First-principles data

trigonal NaScSe₂ (P-3m1, No. 164) | PBEsol | E_f: -1.57 eV atom⁻¹
orthorhombic Nb₂CSi (Pmm2, No. 25), on the lattice of W2CSi | r2SCAN | mean NN distance: 2.288 Å | Nb-site bond distance averaged over the first neighbor shell: 2.198 Å
Zr10AgAu (C2/m) | r2SCAN (remark: without LO-TO splitting) | highest-frequency Γ mode without LO–TO splitting: 194 1/cm
rhombohedral CdInAsS (R3m, No. 160) | PET-OMAD-S (machine-learned potential) (remark: without LO-TO splitting) | highest-frequency Γ mode without LO–TO splitting: 268 1/cm
Rb2InLaS4 (P2/m) | optPBE-vdW | m_e*: 0.25 m₀
monoclinic TiVSi₂ (P2/m, No. 10) | LDA (remark: doubtful: it includes the strain energy of another functional's geometry) | E_f: -0.49 eV atom⁻¹
HgHf2Ti (P4/mmm) | HISS (remark: without LO-TO splitting) | highest-frequency Γ mode without LO–TO splitting: 235 1/cm
monoclinic BaSiP₂O₈ (C2/m, No. 12), at 3 GPa | BEEF-vdW | computed lowest direct bandgap: 5.762 eV
hexagonal CsPbCO₃F (P-6m2, No. 187) | PBEsol (remark: without LO-TO splitting) | highest-frequency Γ mode without LO–TO splitting: 1412 1/cm [observed: highest zone-centre phonon = 1407 cm⁻¹ (vibrational spectroscopy)]
tetragonal Ca₂PdIn (P4/mmm, No. 123) | PET-OMat-S (machine-learned potential) (remark: doubtful: it relaxed to a cell whose proportions differ from the given one's by over 8%) | volume per atom: 25.3 Å^3/atom
rhombohedral YGaCO (R-3m, No. 166), -4.5% uniaxial strain along [1-100] | DD-r2SCANH | computed band gap E_g: 1.42 eV
monoclinic SrNa₂SiSSe₃ (Cm, No. 8) | MACE-MPA-0 (machine-learned potential) | incompressibility: 27 GPa
MgHfF6 (Fm-3m) | r2SCAN0 | computed band gap E_g: 10.97 eV
triclinic Pd₃Nb₂O₈ (P-1, No. 2), on the lattice of Cu3Nb2O8 | PBEsol (remark: doubtful: two programs disagree under PBEsol) | mean density of states in a window of roughly ±0.4 eV centred on E_F: 0.292 states/eV per atom
tetragonal Y₃Au₂In (P4/mmm, No. 123), -2% biaxial strain in the (100) plane | PET-OMat-S (machine-learned potential) | volume per atom: 24.1 Å^3/atom
Hg3Zn2S5 (R3m) | PET-MAD-S 1.6 (machine-learned potential) (remark: without LO-TO splitting) | highest-frequency Γ mode without LO–TO splitting: 329 1/cm